Calculations on InGa3PSb2As [Pmm2, no. 25] (uniaxial [001] strain of -3%, laterally clamped) with DFT (LDA) yield a lowest optical phonon at the zone centre (negative if imaginary) of 49.89 cm⁻¹.
With DFT (PBEsol), we obtain for In2Ga3P3As2 [R3m, no. 160] ((11-20)-plane biaxial strain: +0.5%) a lowest optical phonon at the zone centre (negative if imaginary) of 37.55 cm⁻¹.
Experimentally, unstrained MoTe2 (P63/mmc) has a thermal conductivity of 19 W/(m K) (single crystal, in the basal plane, 300 K, beam-offset TDTR) and a thermal conductivity of 2.5 W/(m K) (single crystal, along c, 300 K, TDTR). Calculations on 2H-molybdenum ditelluride (uniaxially strained by -1.5% along [1-100]) with r2SCAN+rVV10 yield a lowest optical phonon at the zone centre (negative if imaginary) of 23.57 cm⁻¹, a mean lattice thermal conductivity at 300 K of 18.87 W/(m K), a lattice thermal conductivity across the c axis at 300 K of 27.11 W/(m K), a lattice thermal conductivity along the c axis at 300 K of 2.402 W/(m K) and a mean lattice thermal conductivity at 300 K with a single isotope of each element of 20.20 W/(m K).
Calculations on scandium zirconium tin carbide (ScZrSnC) [P-3m1, no. 164] with PET-OMat-S (machine-learned potential) yield a lowest optical phonon at the zone centre (negative if imaginary) of 59.73 cm⁻¹.
With DFT (r2SCAN), we obtain for barium scandium oxide (Ba3Sc4O9) [R-3, no. 148] a lowest optical phonon at the zone centre (negative if imaginary) of 60.99 cm⁻¹, a mean electronic relative permittivity of 4.326, a long-wavelength refractive index (mean over directions) of 2.080 and a birefringence (extraordinary less ordinary index) of 0.054.
Calculations on indium aluminum nitride (In5AlN6) [R3, no. 146] with GFN1-xTB (tight binding) yield a lowest optical phonon at the zone centre (negative if imaginary) of 69.14 cm⁻¹.
With DFT (PBEsol), we obtain for lead zinc tin selenide (Pb2ZnSnSe4) [R-3m, no. 166] a lowest optical phonon at the zone centre (negative if imaginary) of 29.23 cm⁻¹.
Calculations on strontium rhodium silicide (SrRhSi) [P4/nmm, no. 129] (keeping the SrCoSi lattice) with PET-OMat-S (machine-learned potential) yield a lowest optical phonon at the zone centre (negative if imaginary) of 87.05 cm⁻¹.